DFT results

r2SCAN run on Hf5Al3C [P6_3/mcm], (10-10) face finished: surface energy = 1.86 J/m2
r2SCAN+rVV10 run on Ti4InAlN2 [P-3m1] finished: net magnetic moment = 0.00 μB/atom
r2SCAN run on Na2Zn2Si2O7 [Ama2] finished: net magnetic moment = 0.00 μB/atom
HSE06 run on CoSbS [P2_13] finished: calculated least direct gap = 1.58 eV, calculated band gap with spin-orbit coupling = 1.33 eV; vs observed: CoSbS (Pbca): optical gap = 0.62 eV (roughly, below 200 K, by extrapolating the optical absorption edge, on a single crystal), band gap = 0.69 eV (thermal gap from high-temperature resistivity, Arrhenius fit of resistivity)
r2SCANh run on antiperovskite Ca3BiN [Pm-3m] finished: formation energy = -1.23 eV/atom
Boltzmann equation in r2SCAN run on Bi3GaS6 [Cmc2_1] finished: mean width of the phonons, as a share of their frequency, at 300 K by the Boltzmann equation in r2SCAN = 11.42 %
r2SCAN run on Mg4Ga2N [I4_1/amd] finished: net magnetic moment = 0.00 μB/atom
r2SCAN run on ordered Sc1.5In0.5N [P6_3/mmc] finished: density = 5.07 g/cm³, energy above competing phases = 5 meV/atom, cohesive energy = 5.64 eV/atom, states at Fermi level = 0.34 per eV per atom
isotropic Eliashberg theory in PBEsol run on Ti4SiN2 [Cmcm] finished: superconducting temperature by isotropic Eliashberg theory = 0.2 K
r2SCAN run on InNb2O6 [C2/m] finished: least plasma energy over polarisations = 1.04 eV, ratio of the second-greatest to the greatest of the three principal plasma energies = 0.73, share of sunlight that a flat surface absorbs = 74 %, transmittance of daylight through a film 10 nm thick = 90 %, plasmonic quality −ε1/ε2 at 633 nm = 0.00, reflectance at 633 nm = 13 %
r2SCAN run on AgGe2As3 [Cc] finished: least Grüneisen parameter of a zone-centre line above 50 cm⁻¹ = -1.47, highest zone-centre line's Grüneisen parameter = 1.42, highest zone-centre line's slope with pressure = 6.08 cm⁻¹ per GPa, highest vibration at Γ, without the longitudinal shift = 275 cm⁻¹, highest Raman-active line's slope with pressure = 6.08 cm⁻¹ per GPa, bulk modulus under hydrostatic pressure = 64 GPa
r2SCANh run on IrVO5 [C2/c] finished: largest atomic moment = 0.54 μB, magnetisation = 0.00 T